DFT results

Fe3CoB2(110) surface [Fmm2] (3.6 Å film) was studied in DFT (PBE), where its density of electronic states g(E) within roughly 0.2 eV on either side of the Fermi level equals 0.877 states/eV per atom, its spin polarization near EF equals -48.52 % and its largest single-site spin moment (m_max) equals 2.486 Bohr magnetons.
A Cl substitutional on S (Cl_S) (next to 3 Sn) in TiSnS2Se2 [P3m1] (1 in 8) was studied in r2SCAN+D3(BJ) (remark: doubtful), where its cell spin magnetic moment equals 0.335 Bohr magnetons and its largest single-site spin moment (m_max) equals 0.119 Bohr magnetons.
Within hybrid DFT (HSE06), ordered Hf0.5Ti0.5O2(010) surface [P2_12_12] (10.1 Å film) is found to have an ionization potential (IP) of 7.80 eV.
Within rigid-ion Morse (force field), ZrSiO4 [Cmmm] is found to have a Voigt–Reuss–Hill shear modulus of 117.4 GPa and an aggregate Young's modulus Y (VRH) of 309.8 GPa. Measurements on ZrSiO4 (zircon, I41/amd) find a shear modulus of 98.5 GPa (293 K, resonant ultrasound spectroscopy) and a Young's modulus of 206 GPa.
The (110) surface of KF [Fm-3m] (9.4 Å film) was studied in DFT (LDA), where its calculated VBM–CBM gap equals 4.78 eV. When bulk KF (NaCl structure, Fm-3m) is measured, the band gap is 11.0 eV (approximate value).
Within optB88-vdW, 1T-TaS2 [P-3m1] is found to have a density of electronic states g(E) within roughly 0.2 eV on either side of the Fermi level of 0.519 states/eV per atom and an avg. Fermi velocity vF of 5.113 10⁵ m/s.
Na4HF3 [Pm-3m] was studied in PW91, where its Voigt–Reuss–Hill shear modulus equals 27.38 GPa, its aggregate Young's modulus Y (VRH) equals 67.10 GPa, its NaF–NaH mixing energy (Fm-3m endmembers as reference) equals 2.667 meV per atom, its VRH Poisson's ratio equals 0.225, its speed of sound (longitudinal, polycrystalline) equals 5.679 km s⁻¹ and its transverse wave speed cT in a polycrystalline solid equals 3.382 km s⁻¹.
Within DFT (r2SCAN), a neutral Zn vacancy defect (Vac_Zn) (site 1 of 2) in Hg2ZnTe3 [P1] (24-atom cell, from the pure elements) is found to have a formation energy of 2.09 eV.
Within PET-MAD-S 1.6 (machine-learned potential), ZnAg [C2/m] is found to have a formation energy from the elements of -0.05 eV atom⁻¹. Experiment gives ZnAg (Pm-3m) a formation enthalpy of -13 kJ/mol.
Within HSE06+D3(BJ), HgCd2S2Se(11-20) surface [P3m1] (6.3 Å film) is found to have a calculated VBM–CBM gap of 2.27 eV.
chalcopyrite AgGaS2 [I-42d] was studied in DFT (PBE), where its unit-cell edge length a equals 5.785 Å and its lattice constant c equals 10.68 Å. When it is measured, a = 5.755, c = 10.28 Å (chalcopyrite, 298 K).
A neutral S vacancy defect (Vac_S) (site 1 of 3) in ordered CdS0.5Se0.5 [Cm] (36-atom cell) was studied in DFT (r2SCAN), where its average outward relaxation of the first-neighbor shell around the defect equals -0.201 Å and its largest displacement magnitude among host-lattice atoms equals 0.693 Å.
Within DFT (PBE), the (010) surface of monoclinic ZrO2 [P21/c] (7.9 Å film) is found to have a surface energy of 2.18 J/m^2. Experimentally, ZrO2 (monoclinic, P21/c) has a mean surface energy of 1.9 J/m² (surface enthalpy, derived from experimental data).
Within optB88-vdW, the (11-20) surface of WMoC [R3m] (6.0 Å film) is found to have a work function Φ of 4.33 eV.
B2 CoAl [Pm-3m] was studied in revPBE, where its density of electronic states g(E) within roughly 0.2 eV on either side of the Fermi level equals 0.402 states/eV per atom and its avg. Fermi velocity vF equals 2.893 10⁵ m/s.
Within RPBE, L10 NiFe(101) surface (10.1 Å film) is found to have a density of electronic states g(E) within roughly 0.2 eV on either side of the Fermi level of 0.824 states/eV per atom, a spin polarization near EF of -61.33 % and a largest single-site spin moment (m_max) of 2.790 Bohr magnetons.